First-principles data

With DFT (LDA), we obtain for Hg2CuTi-type Mn2CoGe a net moment of 0.75 μB/atom. Experiment gives it a saturation moment per atom of 0.7475 μB (polycrystal, 5 K, SQUID).

Calculations on VFeCoGa in F-43m with DFT (LDA) (remark: doubtful: the smearing may have much effect on the result) yield a net moment of 0.14 μB/atom.

With DFT-r2SCAN, we obtain for Ti3V3C4 in P3m1 a net moment of 0.11 μB/atom.

With DFT (LDA), we obtain for Pu2Pt2Ge in P4/mbm (remark: not the ground state) a net moment of 1.99 μB/atom.

Calculations on MnGeF6 in P-1 with PBEsol+U yield a net moment of 0.00 μB/atom.

With WC, we obtain for CdNiO2 in Pmmm (keeping the MgNiO2 lattice) a net moment of 0.00 μB/atom.

Calculations on PtPd2Ni6 in C2/m with DFT-HSE06 yield a net moment of 0.76 μB/atom.

Calculations on Pd9Ni2Se in P4/mmm (keeping the Pd9Ni2Te lattice) with DFT-HSE06 (remark: doubtful) yield a net moment of 0.47 μB/atom.

With DFT-r2SCAN, we obtain for Ca2MnS3 in C2/m a net moment of 0.00 μB/atom.

Calculations on Fe2CoPt in I4/mmm with DFT-r2SCAN yield a net moment of 1.97 μB/atom.

Calculations on MnCo2Ni5 in Cmmm with DFT-r2SCAN yield a net moment of 1.30 μB/atom.

Calculations on NbMn8Ni3 in P3m1 with DFT-PBEsol yield a net moment of 0.07 μB/atom.

With DFT-r2SCAN, we obtain for Ru4Ag2CuNi5 in Cm (Cm atomic arrangement with 22% mixed pairs) a net moment of 0.93 μB/atom.

Calculations on Ag3CoCu6Al2 in Cm (keeping the Ru3CoCu6Al2 lattice) with DFT-r2SCAN yield a net moment of 0.15 μB/atom.

With DFT (LDA), we obtain for Co2AgNi in P4/mmm a net moment of 0.97 μB/atom.

With DFT-r2SCAN, we obtain for Re4Fe2PdNi3 in P4mm a net moment of 0.46 μB/atom.

With mBEEF, we obtain for Mo4CrMn3 in P4/mmm (+3% biaxial strain in the (001) plane) (remark: doubtful) a net moment of 0.61 μB/atom.

With optB86b-vdW, we obtain for Y2Co5P2 in P4/mmm a net moment of 0.06 μB/atom.

Calculations on WCu7 in Fm-3m (keeping the WRh7 lattice) with DFT-r2SCAN (remark: doubtful) yield a net moment of 0.34 μB/atom.

Calculations on YMn3Ga9 in C2/m with DFT-HSE06 yield a net moment of 0.71 μB/atom.

Calculations on TaMnIr6 in P4/mmm (120° spin-spiral state) with DFT-PBEsol yield a net moment of 0.00 μB/atom.

Calculations on VSSe in Cm (FM ordering) with vdW-DF2 yield a net moment of 0.31 μB/atom.

With MVS, we obtain for SrSc2FeO6 in R-3 a net moment of 0.40 μB/atom.

With DFT-PBEsol, we obtain for CeRuFe in Imma a net moment of 0.52 μB/atom.